Band gap, by material and method

CeCo4B4-type LuRh4B4: calculated: r2SCAN 0.00 eV; PBE 0.00 eV | expt.: 0 eV (CeCo4B4 type, a metal, no gap)
YRu2B2C (I4/mmm): calculated: PBE 0.00 eV; r2SCAN 0.00 eV | expt.: 0 eV (LuNi2B2C type, a metal, no gap)
BaCu2SnS4 (P3121): calculated: r2SCAN 0.76 eV; HSE06 1.63 eV; DD-RSH-CAM with spin-orbit coupling 2.23 eV | expt.: 1.88 eV (UV-vis diffuse reflectance); 1.96 eV (powder)
LaWN3 (R3c): calculated: r2SCAN 1.47 eV; GW (G0W0@r²SCAN) 1.94 eV; HSE06 2.03 eV | expt.: 1.2 eV (powder)
LiCaAu (Pnma): calculated: r2SCAN 0.00 eV | expt.: 0 eV (metallic, no gap)
K2TeBr6 (P21/c): calculated: PBE 2.38 eV | expt.: 2.17 eV (optical gap, optical)
U3Ni3Sb4 (I-43d): calculated: PBE 0.00 eV; PBEsol 0.00 eV; HSE06 0.95 eV | expt.: 0.27 eV (Y3Au3Sb4 type, polycrystal, thermal gap from exp(Eg/2kT) above about 230 K, resistivity and Hall effect)
Chevrel-phase Mo3Te4: calculated: BEEF-vdW 0.00 eV; LDA 0.00 eV; PBEsol 0.00 eV | expt.: 0 eV (hR15, a metal, no gap)
cubic Laves phase NbBe2: calculated: r2SCAN 0.00 eV; PBE 0.00 eV; r²SCAN+rVV10 0.00 eV | expt.: 0 eV (cubic, a metal, no gap)
orthorhombic YbFeO3 (Pnma): calculated: PBEsol 0.00 eV | expt.: 2.1 eV (optical gap, orthorhombic)
K2Ce(PO4)2 (P21/c): calculated: HSE06 3.12 eV; r2SCAN 1.76 eV | expt.: 2.46 eV (optical absorption)
PdPb2 (I4/mcm): calculated: LDA 0.00 eV; HSE06 0.00 eV; PBE 0.00 eV | expt.: 0 eV (a metal, no gap)